First-principles data

OFR2 predicts that Mg₃NbSbO₈ in R3m has a formation energy of -2.36 eV per atom.
LDA predicts that the magnesium bismuth oxide MgBi₂O₆ in C2/m has a formation energy of -1.13 eV per atom.
HSE06 gives intermetallic AgSn₂ in Pnnm a formation energy of 0.17 eV per atom.
mBEEF predicts that Ni4MnGe3 in Im-3m (remark: not the ground state) has a formation energy of -0.25 eV per atom.
PBEsol predicts that intermetallic TaNbMo in I4/mmm has a formation energy of -0.07 eV per atom.
MS2 gives intermetallic VCo₃Al₂ in P4/mmm (remark: doubtful: it includes the strain energy of another functional's geometry) a formation energy of -0.54 eV per atom.
PBEsol predicts that intermetallic Ta₂CuAl₅ in P4/mmm has a formation energy of -0.20 eV per atom.
HSE06 gives ordered Sn₀.₅Ge₀.₅C₃ in P3m1 a formation energy of 1.34 eV per atom.
HSE06 predicts that LaPtNAs in P4/nmm has a formation energy of -0.88 eV per atom.
BLYP gives intermetallic Lu₂NiZn in Fm-3m a formation energy of -0.43 eV per atom.
PBEsol predicts that rock-salt SrO in Fm-3m (remark: doubtful: it includes the strain energy of another functional's geometry) has a formation energy of -2.81 eV per atom. Measurements on it find a formation enthalpy of -592 kJ/mol (298 K, Kubaschewski thermochemical tables).
r2SCAN gives the sodium scandium bismuth oxide NaScBi₂O₆ in R3 a formation energy of -1.89 eV per atom.
MS-PBEl gives Li₂CaOTe in P4/mmm a formation energy of -1.71 eV per atom.
PET-OMAD-S (machine-learned potential) predicts that the hafnium zirconium titanium nitride HfZrTiN₃ in P-3m1 has a formation energy of -1.94 eV per atom.
PET-OMAD-S (machine-learned potential) gives intermetallic TiW₃ in Fm-3m a formation energy of -0.06 eV per atom.
PBEsol predicts that intermetallic CuGaSn in Fmmm has a formation energy of -0.01 eV per atom.
vdW-DF-C09 gives intermetallic LaAl in Pm-3m a formation energy of -0.34 eV per atom.
HSE06 gives the silver zinc indium selenide AgZn₂InSe₄ in I-42m a formation energy of -0.70 eV per atom.
LDA predicts that Ti₃Ir₂PdGaAl₂ in Amm2 (remark: doubtful: it includes the strain energy of another functional's geometry) has a formation energy of -0.82 eV per atom.
vdW-DF2 gives Ag₂GeTe₃ in Cmc2₁ a formation energy of -0.08 eV per atom.
AM05 predicts that Au2HgGeTe4 in I-42m (remark: doubtful: it includes the strain energy of another functional's geometry) has a formation energy of -0.06 eV per atom.
HSE06 predicts that the hafnium vanadium fluoride HfVF₆ in Fm-3m has a formation energy of -3.72 eV per atom.
PBEsol predicts that Sr2ZnO3 in Immm has a formation energy of -2.30 eV per atom.
LDA predicts that the zirconium niobium carbide ZrNb₂C₂ in R-3m (remark: doubtful: it includes the strain energy of another functional's geometry) has a formation energy of -0.72 eV per atom.